Task: estimate the PET-OMat-S (machine-learned potential) result for Pd5CoGeSi2 (No. 38).
Answer: volume 14.3 Å³/atom

Q: What does LDA give for ordered Ge0.75Si0.25 (No. 187) (uniaxially strained by +2% along [0001], zero transverse strain) (remark: without LO-TO splitting)?
A: The top optical phonon is 447 cm-1.

Q: What does LAK give for zinc blende Si0.5Sn0.5?
A: The volume is 28.4 Å³/atom.

Task: estimate the PBE+D3(BJ) result for TaW2MoSe8 (No. 25) (-2% isotropic strain within the (010) plane).
Answer: volume 19.5 Å³/atom

Task: estimate the rev-vdW-DF2 result for germanane (GeH) (No. 164).
Answer: elastic constant C33 12.99 GPa and elastic constant C44 7.96 GPa

Q: What does BLYP give for Sr3AsSb (No. 221) (at 0.5 gigapascals)?
A: The volume is 40.7 Å³/atom.

Task: estimate the SevenNet-l3i5 (machine-learned potential) result for CaTiN2 (P-6m2).
Answer: energy of formation -0.89 eV/atom

Q: What does PBEsol give for Pd2Cd (No. 194)?
A: The density is 10.75 g/cm³, the mean distance to the nearest neighbour is 2.739 Å, the lattice constant a is 5.191 Å, the lattice constant c is 17.23 Å and the mean distance from the Pd site to its first shell of neighbours is 2.736 Å.

Task: estimate the SevenNet-l3i5 (machine-learned potential) result for ordered W0.5Mo0.5N (No. 26).
Answer: volume 10.4 Å³/atom

Q: What does PET-MAD-S 1.6 (machine-learned potential) give for rock salt SnSe (No. 225)?
A: The volume is 27.4 Å³/atom.
As measured, it has a volume of 27.27 Å³/atom (diffraction).

Q: What does PBE give for V3Fe3B (No. 227)?
A: The volume is 11.6 Å³/atom.

Q: What does r2SCAN give for ordered Ge0.25Si0.75 (No. 156) (at the lattice parameters of SnSi3)?
A: The mean distance to the nearest neighbour is 2.466 Å and the mean distance from the Ge site to its 4 nearest neighbours is 2.494 Å.

Q: What does r2SCAN give for CaPbTi2O6 (P4/mmm)?
A: The volume is 11.8 Å³/atom.

Q: What does PET-MAD-S 1.6 (machine-learned potential) give for galena (PbS) (Fm-3m) (started as Pmmn)?
A: The elastic Debye temperature is 213.8 K.
In the lab, PbS (Fm-3m) shows a Debye temperature of 225 K (NaCl type, calorimetric).

Q: What does LDA give for NaBaTiBiO6 (F-43m) (at 6 GPa)?
A: The volume is 12.4 Å³/atom.

Task: estimate the MACE-MPA-0+D3(BJ) (machine-learned potential) result for Sc2Se3 (R-3m).
Answer: volume 23.0 Å³/atom

Task: estimate the PBEsol result for ordered Mg0.375Zn0.625O (No. 156) (+2% (11-20) biaxial strain, out-of-plane dimension fixed).
Answer: mean electron mass 0.23 m_e

Task: estimate the LDA result for 2H-ZnS (starting prototype: wurtzite).
Answer: energy relative to the P63mc (form 1) structure 1.99 meV/atom

Task: estimate the EAM (force field) result for ordered W0.5Mo0.5Co3 (No. 187) (-2% uniaxial deformation along [0001]).
Answer: volume 12.1 Å³/atom

Task: estimate the PET-OMat-S (machine-learned potential) result for ordered Mg0.5Zn0.5O (No. 160) (+2.4% uniaxial deformation along [11-20]).
Answer: volume 12.4 Å³/atom

Task: estimate the HSE06@PBE result for Sn2Pb3SeTe4 (No. 8).
Answer: theoretical band gap 0.48 eV

Task: estimate the AM05 result for TiCr3N4 (No. 221).
Answer: density of states within about 0.2 eV of the Fermi level 0.818 states/eV per atom, spin polarisation near the Fermi level 49.40 % and largest spin moment on one atom 2.248 μB

Task: estimate the PBEsol result for MnSe (No. 166) (+1% isotropic strain within the (11-20) plane) (remark: doubtful: the gap is so narrow that the bands may be inverted).
Answer: mean electron mass 1.39 m_e

Task: estimate the revPBE result for rock salt LaS (No. 225).
Answer: density of states within about 0.2 eV of the Fermi level 0.587 states/eV per atom and mean Fermi velocity 6.791 10⁵ m/s